Simulation summary

formula & space group & case & measured & theory & remark & result \\
\hline
LaZnSi & P-6m2 & - & - & DFT (LDA) & - & DOS within ~0.2 eV of E$_F$ 0.866 states/eV per atom; mean carrier speed at the Fermi energy 3.074 10⁵ m/s; isotropic shear modulus μ (Hill approximation) 63.86 GPa; Young's modulus (Voigt–Reuss–Hill average) 153.4 GPa; second-order elastic constant C$_{11}$ 183.8 GPa; second-order elastic constant C$_{12}$ 46.30 GPa \\
GaMo & I4$_1$/amd & - & - & DFT-r2SCAN & - & unit cell dimension a 3.568 Å; c-axis length 19.21 Å; crystallographic density D$_x$ 8.995 g/cm3; mean nearest-neighbour (NN) spacing 2.515 Å; minimum distance from Mo to any other atom 2.581 Å \\
HgLi$_2$SiSe$_4$ & Fmm2 & - & - & DFT-PBEsol & - & volume per atom 23.5 Å^3/atom \\
KCN & R3m & at p = 20 GPa & KCN (cubic, Fm-3m) at ambient pressure: refractive index 1.41 (at 589 nm) & HSE06+BSE & - & lowest direct exciton binding energy 1.748 eV; photon energy of the first optically allowed exciton resonance 5.356 eV; refractive index at 589 nm including excitonic effects 1.842 \\
NbTiSrNaO$_6$ & F-43m & - & - & DFT-r2SCAN & - & electron effective mass m* 0.51 mₑ \\
SnZr$_2$SiO$_8$ & Imm2 & - & - & DFT-PBEsol & - & orientationally averaged effective hole mass (harmonic average) 1.713 mₑ \\
CoPtNiSi3 & Pmm2, no. 25 & [100] axis strained uniaxially by -1.2% & - & DFT-PBEsol & - & volume per atom 13.4 Å^3/atom \\
Nb6C5N & P-31m & -0.5% biaxial strain in the (0001) plane & - & DFT-PBEsol & - & volume per atom 10.8 Å^3/atom \\
AlCoSr$_2$ & R3m & lattice parameters set to Sr$_2$PdAl values & - & DFT-PBEsol & - & Debye temperature from elastic constants 155.9 K \\
Mg4Zn3O7 & R-3m & -3% biaxial strain in the (0001) plane & - & rigid-ion Morse (force field) & - & strain-induced change in total energy 20.72 meV/atom; mean in-plane normal stress in the tension-positive convention -12.49 GPa \\
Mg3Cu2In2 & R-3m & - & - & MACE-MPA-0 (machine-learned potential) & - & isotropic shear modulus μ (Hill approximation) 15.77 GPa; Young's modulus (Voigt–Reuss–Hill average) 42.85 GPa; second-order elastic constant C$_{11}$ 83.45 GPa; second-order elastic constant C$_{12}$ 59.32 GPa; second-order elastic constant C$_{13}$ 30.85 GPa; second-order elastic constant C$_{33}$ 62.94 GPa \\
Y$_5$As & R-3m & - & - & DFT-PBEsol & - & volume per atom 30.0 Å^3/atom \\
H$_8$TiN$_2$F$_6$ & P-3m1 & - & - & r²SCAN+D3(BJ) & - & strong-absorption onset (α = 10 μm⁻¹) 5.593 eV; reflectance R at λ = 589 nm 5.340 %; RI at 589 nm 1.601; optical constant k at λ = 589 nm 0.000; RI at 193 nm 1.328; optical constant k at λ = 193 nm 1.187 \\
Nb$_4$Ge$_3$ & I4/mmm & - & - & DFT-r2SCAN & - & volume per atom 16.9 Å^3/atom \\
NbMoTe4 & P-3m1 & +2% biaxial strain in the (0001) plane & - & DFT (LDA) & - & DOS within ~0.4 eV of E$_F$ 0.470 states/eV per atom \\
PbSi6C3Ge4 & R3m & - & - & DFT-PBEsol & - & formation energy per atom 0.42 eV/atom \\
VS$_2$ & R-3m & - & - & r²SCAN+rVV10 & doubtful: it includes the strain energy of another functional's geometry & formation energy per atom -1.07 eV/atom \\
WMg$_4$Te$_3$O$_{16}$ & C2 & -1% (001) biaxial strain & - & DFT-PBEsol & - & strain-induced change in total energy 2.073 meV/atom; mean in-plane normal stress in the tension-positive convention -2.700 GPa \\
NiSi & C2/c & - & - & SevenNet-l3i5 (machine-learned potential) & doubtful & ΔE relative to the Pmmn configuration 137.1 meV/atom \\
Nb3VCr2Co2 & Fmm2 & - & - & DFT-r2SCAN & - & DOS within ~0.4 eV of E$_F$ 0.965 states/eV per atom \\
rutile GeO$_2$ & - & - & band gap 4.68 eV (rutile) & GW (G0W0@PBE) & - & calculated bandgap energy 3.63 eV \\
URuGa5 & P4/mmm & - & - & DFT-HSE06 & not the ground state & calculated bandgap energy 0.00 eV \\
C$_{16}$H$_{30}$Si$_2$ & P-1 & at p = 0.5 GPa & C16H30Si2 (P-1) at ambient pressure: volume 9.78 Å³/atom (178 K, diffraction) & HSE06+D3(BJ) & - & volume per atom 8.7 Å^3/atom \\
C$_2$H$_7$N$_3$O$_2$ & P-1 & - & - & r²SCAN+D3(BJ) & doubtful & orientationally averaged effective hole mass (harmonic average) 3.456 mₑ \\
VNa$_2$AgSe$_4$ & I-42m & lattice parameters set to KNa$_2$VSe$_4$ values & - & DFT-r2SCAN & - & calculated bandgap energy 0.67 eV \\
δ′-Ti$_2$N & - & +1.5% (110) biaxial strain & unstrained Ti2N (I41/amd): volume 12.58 Å³/atom (diffraction) & DFT-r2SCAN & - & volume per atom 12.9 Å^3/atom \\
Al$_5$NiAgRh & P3m1 & - & - & mBEEF & - & volume per atom 15.0 Å^3/atom \\
Pd5ZnSb & P4/mmm & - & - & revTPSS & doubtful & DOS within ~0.2 eV of E$_F$ 0.489 states/eV per atom \\
NiRuMoW & Pmm2 & +0.8% axial strain in the [010] direction & - & PET-OMat-S (machine-learned potential) & - & volume per atom 14.2 Å^3/atom \\
CdSn$_2$Br$_6$ & P-31m & lattice parameters set to Pb$_2$CdBr$_6$ values & - & HSEsol & - & calculated bandgap energy 2.88 eV \\
BiSF & P3m1 & - & - & PET-MAD-S 1.6+D3(BJ) (machine-learned potential) & - & isotropic shear modulus μ (Hill approximation) 19.37 GPa; Young's modulus (Voigt–Reuss–Hill average) 50.20 GPa; relative energy E$_{rel}$ (reference: Pnma structure) 75.02 meV/atom; Hill-averaged Poisson ratio 0.296 \\
TaSn$_2$LaO$_6$ & Fm-3m & - & - & SCAN+rVV10 & - & strong-absorption onset (α = 10 μm⁻¹) 2.792 eV; reflectance R at λ = 589 nm 25.34 %; RI at 589 nm 3.013; RI at 193 nm 1.506; optical constant k at λ = 193 nm 1.601 \\